- LiMgSbO$_{4}$ (Imma, #74): r2SCAN+rVV10 heat of formation -2.21 eV/atom
- Cs$_{2}$CoPd$_{2}$Se$_{4}$ (Fmmm, #69): HSE06 heat of formation -0.89 eV/atom
- LiSrP3O9 (P-1): r2SCAN+rVV10 heat of formation -2.68 eV/atom
- ordered PbTe$_{0.5}$Se$_{0.5}$ (R$\bar{3}$m, #166): r2SCAN+rVV10 heat of formation -0.57 eV/atom
- kalsilite (KAlSiO$_{4}$) (P6$_{3}$, #173): r2SCAN heat of formation -3.02 eV/atom [expt.: formation enthalpy = -2114.5 kJ/mol (kalsilite, 298 K)]
- Al2O3 (R-3): r2SCAN heat of formation -3.22 eV/atom [expt.: Al2O3 (α, R-3c): formation enthalpy = -1675.7 kJ/mol]
- SrCu$_{3}$Ga$_{2}$ (Cmcm, #63): r2SCAN heat of formation -0.26 eV/atom
- NaAl(PO4)F (C2/c): r2SCAN+rVV10 heat of formation -2.99 eV/atom
- CrMnB$_{3}$ (Cmcm, #63): r2SCAN heat of formation -0.40 eV/atom
- CoTiO$_{3}$ (R3c, #161): r2SCAN+U heat of formation -2.49 eV/atom [expt.: CoTiO3 (R-3): formation enthalpy = -291.5 kcal/mol (298 K)]
- Sr$_{2}$Fe$_{2}$Ge$_{2}$N (C2/m, #12): r2SCAN heat of formation -0.54 eV/atom
- Ta$_{2}$TeSe$_{2}$ (P2$_{1}$/m, #11): r2SCAN heat of formation -0.71 eV/atom
- KCaCuMg2V3O12 (C2/c): r2SCAN+U heat of formation -2.56 eV/atom
- MgTaOs2 (Fm-3m): r2SCAN heat of formation -0.23 eV/atom
- La$_{3}$PbBiBr$_{2}$ (P3m1, #156), without spin polarization: r2SCAN+rVV10 heat of formation -1.48 eV/atom
- Ba$_{2}$V$_{2}$O$_{7}$ (P$\bar{1}$, #2): r2SCAN heat of formation -3.05 eV/atom
- W (Im$\bar{3}$m, #229): r2SCAN heat of formation 0.00 eV/atom
- ordered In$_{0.75}$Al$_{0.25}$Bi (P$\bar{4}$3m, #215): r2SCAN+rVV10 heat of formation 0.06 eV/atom
- CaZnGe (P$\bar{6}$m2, #187): r2SCAN heat of formation -0.61 eV/atom
- HfCrSi (Pnma, #62), without spin polarization: r2SCAN heat of formation -0.54 eV/atom
- Ni6SiB (P4/mmm): r2SCAN heat of formation -0.15 eV/atom
- Cd$_{3}$TeS$_{2}$ (Cc, #9): r2SCAN+rVV10 heat of formation -0.68 eV/atom
- C$_{12}$TeF$_{10}$ (P2$_{1}$, #4): r2SCAN+D4 heat of formation -0.72 eV/atom
- Sr$_{3}$MgTa$_{2}$O$_{9}$ (P$\bar{3}$m1, #164): r2SCAN heat of formation -3.31 eV/atom
- FeCoAl$_{2}$ (P4/mmm, #123): r2SCAN heat of formation -0.35 eV/atom
- ordered Ga$_{0.75}$Al$_{0.25}$N (Pm, #6): r2SCAN heat of formation -0.89 eV/atom
- Li2MgCl4 (Imma): r2SCAN+rVV10 heat of formation -2.17 eV/atom
- Th$_{5}$PSe$_{4}$ (I4/mmm, #139): r2SCAN heat of formation -1.74 eV/atom
- Ir$_{3}$Si (I4/mcm, #140): r2SCAN heat of formation -0.40 eV/atom [expt.: formation enthalpy = -36.7 kcal/mol (298 K)]
- BaCaMgP$_{2}$ (Cmc2$_{1}$, #36): r2SCAN+rVV10 heat of formation -1.28 eV/atom
- TiV$_{2}$O$_{4}$ (C2/m, #12): HSE06 heat of formation -2.77 eV/atom
- cubic Sr$_{2}$Si: r2SCAN heat of formation -0.46 eV/atom [expt.: Sr2Si (Pnma): formation enthalpy = -119.1 kJ/mol (powder, 298 K, Knudsen effusion mass spectrometry and weight loss)]